| Crystal | Symmetry | System | Theory | Remark | Result | observed |
|---|---|---|---|---|---|---|
| Zr2Sc2Si3GeAs4 | #42 | - | LDA | - | calculated bandgap 0.00 eV | - |
| Lu4Ba3O9 | #155 | - | HSE06 | - | calculated bandgap 4.70 eV | Lu4Ba3O9 (R3): band gap 5.64 eV (powder, diffuse reflectance) |
| Ag4V | #12 | - | PBEsol | - | longitudinal sound speed in the polycrystalline material 4.265 km s⁻¹; isotropic aggregate VS 2.121 km s⁻¹; θD^el 279.6 K | - |
| SiGe | #166 | +3% equibiaxial strain in (11-20), other strain components zero | PET-OMat-S (machine-learned potential) | - | strain-induced change in total energy 20.73 meV per atom; mean biaxial stress (tension positive) 4.714 GPa | - |
| Pt2Nb3Ta5 | #38 | - | r²SCAN+D3(BJ)+SOC | - | density of electronic states g(E) within roughly 0.4 eV on either side of the Fermi level 0.977 states/eV per atom; energy relative to the composition-weighted average of Nb4Pt and Ta4Pt in their Fmmm forms 3.836 meV per atom | - |
| CoTaGe | #129 | uniaxial strain ε = +0.75% along [001] | r2SCAN | - | average lateral strain -0.253 % | - |
| CaLi2I4 | #65 | - | PBEsol | - | wavenumber of the lowest-lying optical phonon at the Brillouin zone centre (negative if imaginary) 39.70 cm^-1; average ε∞ 4.160; zero-frequency electronic refractive index (directional average) 2.040 | - |
| La4Sc2O9 | Cm | - | HSE06 | - | density 5.447 g/cm³; average distance from each atom to its closest neighbor 2.177 Å; a 13.18 Å; unit-cell parameter b 3.805 Å; lattice parameter c 10.71 Å; lattice parameter β (conventional cell) 116.4 ° | - |
| BaK2O2 | #164 | - | HSE06 | - | E_form -1.60 eV atom⁻¹ | - |
| AuNi3Fe2 | #123 | in the Fe2Ni3Cu lattice | SevenNet-l3i5 (machine-learned potential) | - | wavenumber of the lowest-lying optical phonon at the Brillouin zone centre (negative if imaginary) 69.48 cm^-1 | - |
| chalcopyrite copper indium diselenide | #122 | +2.4% equibiaxial strain in (110), other strain components zero | HSE06 | - | calculated Eg (direct) 0.718 eV; strain-induced change in total energy 11.49 meV per atom; mean biaxial stress (tension positive) 2.978 GPa | unstrained CuInSe2 (I-42d): band gap 1.05 eV (optical absorption) |
| HgSnBaO2Cl2 | #8 | - | r2SCAN | - | Hill-averaged shear modulus GH 15.11 GPa; Young's modulus (Voigt–Reuss–Hill average) 39.37 GPa; Voigt-Reuss-Hill Poisson ratio ν_VRH 0.303; longitudinal sound speed in the polycrystalline material 3.053 km s⁻¹; isotropic aggregate VS 1.624 km s⁻¹ | - |
| CsNaMg2Sb2 | P4mm | - | PBEsol | doubtful | average ε∞ 8.175; zero-frequency electronic refractive index (directional average) 2.859 | - |
| GdSrO4 | #8 | - | HSE06 | - | E_form -2.35 eV atom⁻¹ | - |
| SnAlSrH | #156 | - | LDA | - | E_form -0.62 eV atom⁻¹ | - |
| C2BrNO | #2 | - | SevenNet-l3i5+D3(BJ) (machine-learned potential) | without LO-TO splitting | highest optical phonon frequency at Γ 2279 cm^-1 | - |